DFT results

Compound	Space group	expt.	Theory	Result
EuPt2Y2	R-3, #148	-	r²SCAN	largest atomic magnetic moment 6.82 Bohr magnetons; μ0M 0.70 T; spin polarization ratio at the Fermi energy (absolute value) 35 %; energy advantage of parallel spin alignment over the best alternative arrangement 17 meV per magnetic atom
CrF6LiV	P42nm, #102	-	GGA-PBE	largest atomic magnetic moment 2.71 Bohr magnetons; μ0M 0.67 T; energy advantage of parallel spin alignment over the best alternative arrangement 6 meV per magnetic atom
Cs5Cu2F8	Immm, #71	-	GGA-PBE	largest atomic magnetic moment 0.67 Bohr magnetons; μ0M 0.03 T; energy advantage of parallel spin alignment over the best alternative arrangement 0.0 meV per magnetic atom
CoLaN	P63/mmc, #194	-	r²SCAN	largest atomic magnetic moment 1.18 Bohr magnetons; μ0M 0.00 T; spin polarization ratio at the Fermi energy (absolute value) 0.0 %; energy advantage of parallel spin alignment over the best alternative arrangement -33.2 meV per magnetic atom
As2CrO7	P-1, #2	-	r²SCAN	largest atomic magnetic moment 1.69 Bohr magnetons; μ0M 0.17 T; energy advantage of parallel spin alignment over the best alternative arrangement 2 meV per magnetic atom
Ba2BiO6Ru	R-3, #148	-	r²SCAN	largest atomic magnetic moment 1.63 Bohr magnetons; μ0M 0.00 T; energy advantage of parallel spin alignment over the best alternative arrangement -22 meV per magnetic atom
Cl5TlW	C2/m, #12	-	r²SCAN	largest atomic magnetic moment 1.11 Bohr magnetons; μ0M 0.00 T; energy advantage of parallel spin alignment over the best alternative arrangement -70 meV per magnetic atom
MnO4Zn3	R3m, #160	-	r2SCAN+U+rVV10	largest atomic magnetic moment 3.94 Bohr magnetons; μ0M 0.00 T; energy advantage of parallel spin alignment over the best alternative arrangement -139 meV per magnetic atom
Cu2F6Mn	P21/c, #14	-	PBE+U	largest atomic magnetic moment 4.12 Bohr magnetons; μ0M 0.00 T; energy advantage of parallel spin alignment over the best alternative arrangement -61 meV per magnetic atom
Cl2IW	Cmcm, #63	-	r2SCAN+U+rVV10	largest atomic magnetic moment 1.98 Bohr magnetons; μ0M 0.28 T
CoFeS4	P21/c, #14	-	r²SCAN	largest atomic magnetic moment 1.10 Bohr magnetons; μ0M 0.14 T; spin polarization ratio at the Fermi energy (absolute value) 100 %; energy advantage of parallel spin alignment over the best alternative arrangement 19 meV per magnetic atom
K3Mo2Cl9	R3	-	GGA-PBE	largest atomic magnetic moment 1.29 Bohr magnetons; μ0M 0.00 T; energy advantage of parallel spin alignment over the best alternative arrangement -141 meV per magnetic atom
Co3Ga	Fm-3m, #225	-	r²SCAN	largest atomic magnetic moment 2.12 Bohr magnetons; μ0M 1.28 T; spin polarization ratio at the Fermi energy (absolute value) 61 %; energy advantage of parallel spin alignment over the best alternative arrangement 74 meV per magnetic atom
CrLi2NbO4	P63/mmc, #194	-	r²SCAN	largest atomic magnetic moment 2.38 Bohr magnetons; μ0M 0.00 T; energy advantage of parallel spin alignment over the best alternative arrangement -57.9 meV per magnetic atom
Mn3O4	I-42m, #121	Mn3O4 (I41/amd): ordered moment 4.2 μB (give or take 0.1, for Mn²⁺ on the tetrahedral site, the largest, at 10 K, by neutron diffraction, on a powder of the natural mineral); Mn3O4 (body-centred tetragonal, I41/amd): saturation magnetisation 0.274 T (0 K)	r2SCAN+U	largest atomic magnetic moment 3.93 Bohr magnetons; μ0M 0.38 T; energy advantage of parallel spin alignment over the best alternative arrangement -62.1 meV per magnetic atom
AgO6P2	Pbam, #55	-	r²SCAN	largest atomic magnetic moment 0.51 Bohr magnetons; μ0M 0.00 T; energy advantage of parallel spin alignment over the best alternative arrangement -45 meV per magnetic atom
Al2GdPd	Cmcm, #63	-	r²SCAN	largest atomic magnetic moment 7.15 Bohr magnetons; μ0M 1.14 T; spin polarization ratio at the Fermi energy (absolute value) 44 %; energy advantage of parallel spin alignment over the best alternative arrangement 24 meV per magnetic atom
AsGdPd	P63mc, #186	-	r²SCAN	largest atomic magnetic moment 7.03 Bohr magnetons; μ0M 1.34 T; spin polarization ratio at the Fermi energy (absolute value) 77 %; energy advantage of parallel spin alignment over the best alternative arrangement 0.0 meV per magnetic atom
F6FeTl	P-31c, #163	-	r2SCAN+U	largest atomic magnetic moment 4.09 Bohr magnetons; μ0M 0.00 T; energy advantage of parallel spin alignment over the best alternative arrangement -7.3 meV per magnetic atom
ZrTiIn2	P4/mmm	-	r²SCAN	largest atomic magnetic moment 0.74 Bohr magnetons; μ0M 0.00 T; spin polarization ratio at the Fermi energy (absolute value) 0.0 %; energy advantage of parallel spin alignment over the best alternative arrangement -11 meV per magnetic atom
Ru9Sn4Ti7	I-4, #82	-	r²SCAN	largest atomic magnetic moment 1.13 Bohr magnetons; μ0M 0.00 T; spin polarization ratio at the Fermi energy (absolute value) 0.0 %; energy advantage of parallel spin alignment over the best alternative arrangement -19 meV per magnetic atom
Cr2O6V	C2/m, #12	-	r2SCAN+U	largest atomic magnetic moment 2.14 Bohr magnetons; μ0M 0.67 T; spin polarization ratio at the Fermi energy (absolute value) 100 %; energy advantage of parallel spin alignment over the best alternative arrangement 18.5 meV per magnetic atom
Ba4SbSe2	Cmmm, #65	-	r2SCAN+rVV10	largest atomic magnetic moment 0.05 Bohr magnetons
FeCl3	Pnnm	FeCl3 (R-3): ordered moment 4.3 μB (for Fe, 4.2 K, neutron diffraction)	r2SCAN+U+rVV10	largest atomic magnetic moment 4.01 Bohr magnetons; μ0M 0.00 T; energy advantage of parallel spin alignment over the best alternative arrangement -87.1 meV per magnetic atom
GdISi	P-3m1, #164	-	r2SCAN+rVV10	largest atomic magnetic moment 7.07 Bohr magnetons; μ0M 0.00 T; spin polarization ratio at the Fermi energy (absolute value) 0.0 %; energy advantage of parallel spin alignment over the best alternative arrangement -18 meV per magnetic atom
CoFe3O6	Cm, #8	-	HSE	largest atomic magnetic moment 3.95 Bohr magnetons; μ0M 0.11 T; energy advantage of parallel spin alignment over the best alternative arrangement -246 meV per magnetic atom
AlCuNi2	Fm-3m, #225	-	r²SCAN	largest atomic magnetic moment 0.17 Bohr magnetons; μ0M 0.08 T; spin polarization ratio at the Fermi energy (absolute value) 12 %; energy advantage of parallel spin alignment over the best alternative arrangement 1 meV per magnetic atom
Ba2CrO6Os	P63mc, #186	-	r²SCAN	largest atomic magnetic moment 2.18 Bohr magnetons; μ0M 0.00 T; energy advantage of parallel spin alignment over the best alternative arrangement -323 meV per magnetic atom
AuNV3	Pm-3m, #221	-	r²SCAN	largest atomic magnetic moment 1.11 Bohr magnetons; μ0M 0.00 T; spin polarization ratio at the Fermi energy (absolute value) 0.0 %; energy advantage of parallel spin alignment over the best alternative arrangement -59 meV per magnetic atom
Cl3CsCu	P-3, #147	Cl3CsCu (phase not stated): ordered moment 0.58 μB (for Cu, 4.2 K, neutron diffraction)	r2SCAN+rVV10	largest atomic magnetic moment 0.57 Bohr magnetons; μ0M 0.00 T; energy advantage of parallel spin alignment over the best alternative arrangement -5 meV per magnetic atom
MnNiO6Sb2	R3, #146	-	GGA-PBE	largest atomic magnetic moment 2.29 Bohr magnetons; μ0M 0.10 T; energy advantage of parallel spin alignment over the best alternative arrangement -26 meV per magnetic atom
Ba2Ca2Mn3O9	Imm2, #44	-	r²SCAN	largest atomic magnetic moment 3.96 Bohr magnetons; μ0M 0.00 T; energy advantage of parallel spin alignment over the best alternative arrangement -139.9 meV per magnetic atom